Calculated properties

HSE06 predicts that ZrBa6O8 (Fm-3m) has a calculated min. direct gap of 4.00 eV and a calculated fundamental gap including spin–orbit effects of 3.92 eV.

HSE06 gives AlCoO3 (R3c) a calculated min. direct gap of 3.89 eV.

HSE06 predicts that HfCuKSe3 (Pnma) has a calculated min. direct gap of 1.16 eV and a calculated fundamental gap including spin–orbit effects of 1.14 eV. As measured, HfCuKSe3 (P21/m) has a band gap of 1.3 eV (powder, diffuse reflectance).

HSE06 predicts that Zn4B6O12Te (I-43m) has a calculated min. direct gap of 6.04 eV and a calculated fundamental gap including spin–orbit effects of 5.89 eV.

HSE06+D3 predicts that BiLuO4 (I41/amd) has a calculated min. direct gap of 2.49 eV, a calculated fundamental gap including spin–orbit effects of 2.48 eV, a ρ_calc of 8.47 g/cm^3 and a ΔE vs. competing phases of 230 meV/atom.

HSE06 predicts that NaCsSiAs2 (C2/m) has a calculated min. direct gap of 1.94 eV and a calculated fundamental gap including spin–orbit effects of 1.59 eV.

HSE06 gives SrCs2I4 (Pbam) a calculated min. direct gap of 4.69 eV.

HSE06 predicts that Ir5Al6Zn6BiO24 (P-3m1) has a calculated min. direct gap of 2.11 eV and a calculated fundamental gap including spin–orbit effects of 1.94 eV.

HSE06 predicts that SrNaSbO4 (P21/c) has a calculated min. direct gap of 4.56 eV and a calculated fundamental gap including spin–orbit effects of 4.36 eV.

HSE06 predicts that TiSi2O6 (P43212) has a calculated min. direct gap of 6.24 eV.

r²SCAN gives GeB3O6 (P21/c) a calculated min. direct gap of 5.64 eV.

r²SCANh predicts that LiCuAl2S4 (Pc) has a calculated min. direct gap of 3.87 eV, a ρ_calc of 2.75 g/cm^3 and a ΔE vs. competing phases of 7 meV/atom.

HSE06 predicts that AlMg2CaSrLiN4 (P21/m) has a calculated min. direct gap of 3.54 eV.

HSE06 predicts that TiGeO4 (I-4m2) has a calculated min. direct gap of 4.28 eV and a calculated fundamental gap including spin–orbit effects of 4.03 eV.

HSE06+D3 gives GaInSeS2 (P-3m1) a calculated min. direct gap of 2.07 eV, a calculated fundamental gap including spin–orbit effects of 2.04 eV, a ρ_calc of 4.80 g/cm^3 and a ΔE vs. competing phases of 21 meV/atom.

HSEsol gives NaBaZrSbO6 (P4/nmm) a calculated min. direct gap of 5.55 eV, a ρ_calc of 5.93 g/cm^3 and a ΔE vs. competing phases of 0 meV/atom.